First-principles data

r2SCAN gives In2BAl2P5 (I-4m2) a volume of 20.5 Å3/atom.
r²SCAN+rVV10 predicts that ZnCdSeTe (R3m) has a volume of 28.2 Å3/atom.
HSE12s gives CdEu (Pnma) (remark: doubtful: it relaxed to a cell whose proportions differ from the given one's by over 8%) a volume of 35.6 Å3/atom.
MACE-MPA-0 (machine-learned potential) gives Ce2O2Te (I4/mmm) a volume of 21.0 Å3/atom. In the lab, it shows a volume of 21.57 Å³/atom (diffraction).
LDA predicts that bcc Sr (under biaxial strain of +0.75% in the (111) plane) has a volume of 48.3 Å3/atom. Measurements on unstrained Sr (Fm-3m) find a volume of 56.32 Å³/atom (diffraction).
MS-B86bl gives B1 TaC (under biaxial strain of -1.2% in the (111) plane) a volume of 10.9 Å3/atom. When unstrained TaC (Fm-3m) is measured, the volume is 11.04 Å³/atom (diffraction).
HSE06 gives NiSrSO6 (P312) (under biaxial strain of +0.5% in the (0001) plane) a volume of 11.4 Å3/atom.
r2SCAN gives SnPtTi (P63/mmc) a volume of 17.6 Å3/atom. Measurements on SnPtTi (F-43m) find a volume of 19.48 Å³/atom (diffraction).
PBEsol predicts that InCa2 (Cmc21) has a volume of 31.7 Å3/atom. Experimentally, InCa2 (Pnma) has a volume of 32.53 Å³/atom (diffraction).
PBEsol predicts that Ba2HgSbBi (Cmc21) (under biaxial strain of -1.5% in the (001) plane) has a volume of 36.9 Å3/atom.
LDA predicts that C4H3F2N (Pbca) has a volume of 9.2 Å3/atom. Experiment gives it a volume of 10.40 Å³/atom (120 K, diffraction).
r2SCAN predicts that HfNb2WC3 (R3m) has a volume of 12.5 Å3/atom.
SevenNet-l3i5 (machine-learned potential) gives Al4Cu5Ru (P3m1) a volume of 13.6 Å3/atom.
PBEsol predicts that Cu2La2O5 (Pbam) has a volume of 12.0 Å3/atom. Experimentally, it has a volume of 12.44 Å³/atom (10 K, diffraction).
r2SCAN predicts that RbKMoCl4Br2 (C2) (+2.4% uniaxial strain along [001]) has a volume of 29.8 Å3/atom.
HSE06 gives HfIr2Sc (Fm-3m) a volume of 17.0 Å3/atom.
r2SCAN gives Al2Rb2Se3S (P1) (under 2 GPa pressure) a volume of 28.2 Å3/atom.
PBEsol predicts that AgNiIn2 (P3m1) (at 16 GPa) has a volume of 16.2 Å3/atom.
r2SCAN predicts that hexagonal Mn3Ge has a volume of 14.1 Å3/atom.
PBEsol gives Al4FeCo2 (I4mm) a volume of 12.8 Å3/atom.
HSE06 predicts that Mo3Ti4 (Cm) (under 15 GPa pressure) has a volume of 14.9 Å3/atom.
PBEsol predicts that GaInAg2La4 (R-3m) has a volume of 27.1 Å3/atom.
rev-vdW-DF2 gives AlGa3TeSe3 (P3m1) (under 4 GPa pressure) a volume of 23.9 Å3/atom.
PBEsol predicts that Ni3PdFeCu3 (P4mm) has a volume of 11.4 Å3/atom.
PET-MAD-S 1.6 (machine-learned potential) predicts that Pd2IrGe4 (P-1) (-1% uniaxial strain parallel to [001]) has a volume of 16.9 Å3/atom.
HSE06 gives MgGeN2 (R-3m) a volume of 9.3 Å3/atom.
SevenNet-l3i5 (machine-learned potential) gives Sr2Au2CoO2Se2 (I4/mmm) a volume of 18.1 Å3/atom.
PBEsol gives FeCu2 (P21/m) (remark: not the ground state) a volume of 11.4 Å3/atom.
MN15 gives BeMgSi2As4 (I-4) a volume of 20.9 Å3/atom.
PBEsol predicts that AlTi12Si5C6 (P-62m) has a volume of 12.7 Å3/atom.
r2SCAN predicts that Zr4V4SiGe3 (Pm) has a volume of 16.7 Å3/atom.
PET-MAD-S 1.6 (machine-learned potential) gives Sc6As4TeS (C2/m) (+2% uniaxial strain parallel to [001]) a volume of 21.0 Å3/atom.